## In2SeS(110) surface [Pmn2_1], 7.6-Å-thick slab
r2SCAN meta-GGA results
theoretical band gap: 1.2 eV

## LaCo2 [P6/mmm]
HSE06 hybrid DFT results
theoretical band gap: 0.0 eV

## KZrF5 [Immm]
HSE06 hybrid DFT results
theoretical band gap: 8.4 eV

## VPt6Pd [P4/mmm]
HSE12s results
theoretical band gap: 0.0 eV

## TiMoSe4 [Cm], two-dimensional crystal, 2 monolayers
HSE06+D3(BJ) results
theoretical band gap: 0.0 eV

## PbClI [P3m1], two-dimensional crystal, number of layers: 1
HSE06 hybrid DFT results
theoretical band gap: 3.8 eV

## PtB, (100)-cut slab, ~8 Å thick, outermost Pt replaced by Ni
HSE12 results
theoretical band gap: 0.0 eV

## YPd2Au8, (100)-cut slab, approximately 7 Å thick, indexed in the unit cell of the ordered structure
r2SCAN meta-GGA results
theoretical band gap: 0.0 eV

## K2CaBr4 [C2/m], (100) surface, 12.2 Å film
HSE06 hybrid DFT results
theoretical band gap: 5.4 eV

## ScAgGa(100) surface [Immm], 4.5-Å-thick slab
GGA-PBEsol results
theoretical band gap: 0.0 eV

## AgCu5(010) surface [Amm2], 3.9-Å-thick slab
r2SCAN meta-GGA results
theoretical band gap: 0.0 eV

## Cs2MoOF5(100) surface [I4mm], 9.7-Å-thick slab
HSEsol results
theoretical band gap: 3.0 eV

## V10Mn(001) surface [C2/m], 14.6-Å-thick slab
GGA-PBEsol results
theoretical band gap: 0.0 eV

## Sc4PAsBiSb [Imma]
TASK results
theoretical band gap: 0.0 eV

## Ba2GeO2S2 [P21/m], (010) surface, 12.2 Å film
r2SCAN+D3(BJ) results
theoretical band gap: 3.5 eV

## scheelite TmVO4(001) surface, 5.5-Å-thick slab
GGA-PBEsol results
remark: doubtful
theoretical band gap: 0.0 eV
expt.: bulk TmVO4 (I41/amd): band gap = 3.7 eV (optical measurement)